How well do first-principles methods describe C8H10N2O2 (P21)?

### Volume
| source | value | notes |
|---|---|---|
| r2SCAN+rVV10 | 8.79 Å³/atom | calculated |
| measured | 9.21 Å³/atom | 100 K, diffraction |